First-principles data

* YMnSi in P4/nmm, (100) slab, thickness t = 9.7 Å: r2SCAN (remark: doubtful: it includes the strain energy of another functional's geometry) surface energy 1.70 J/m2
* CrCo2 in I4/mmm, (001) slab, thickness t = 10.3 Å: PBEsol (remark: doubtful) work function 4.59 eV
* Ge3SiO8 in Cmmm, nitrogen atom occupying an oxygen lattice site (site 3 of 3), 1 out of 16: MACE-MPA-0 (machine-learned potential) substitution energy 4.55 eV
* InAlSb2 in P3m1, (11-20) slab, thickness t = 9.1 Å: HSE06 electron affinity 3.68 eV
* rhombohedral GeTe, (11-20) slab, thickness t = 22.9 Å: PBE (remark: doubtful: it includes the strain energy of another functional's geometry) surface energy 0.24 J/m2
* Cd4SSeTe2 in R3m, (11-20) slab, thickness t = 6.6 Å: PBEsol surface energy 0.29 J/m2
* Ti2NbAl3 in P-3m1, (10-10) slab, thickness t = 11.7 Å: PBEsol surface energy 2.07 J/m2
* ZrSSe in P3m1, nanosheet, 3 monolayers: PBE+D3(BJ) hole mass (harmonic mean over directions) 0.215 m_e
* Ag3Sb in Pmmn, neutral vacant antimony site, Ag-rich environment, 32 atoms per supercell: PBE defect formation energy 0.85 eV
* CuTe, Cl substituting for Te in a sheet, 12.5% Cl: PBE (remark: doubtful) work function 4.58 eV
* β-Mn2V2O7 in C2/m: PBE+U largest spin moment on one atom 4.538 μB; vs experiment: Mn2V2O7 (alpha, triclinic, P-1): ordered moment = 5.19 μB (single crystal, for Mn, 4 K, single-crystal neutron diffraction refinement)
* Sn in Fm-3m, (111) slab, thickness t = 8.2 Å: PBE work function 3.62 eV; vs experiment: Sn (A5, I41/amd): work function = 4.31 eV (photoelectric)
* B82-Zr2Al: PBE density of states within about 0.2 eV of the Fermi level 0.905 states/eV per atom
* ScGe2SbTe5 in P3m1, neutral oxygen interstitial, pure-element reservoirs, 36-atom supercell: PBE (remark: doubtful: it includes the strain energy of another functional's geometry) defect formation energy -1.67 eV
* tetragonal AgInSe2, (110) slab, thickness t = 8.6 Å: LAK ionization energy 5.92 eV
* NaCrSe2 in R-3m: PBEsol volume 20.2 Å³/atom; vs experiment: volume = 20.34 Å³/atom (4 K, diffraction)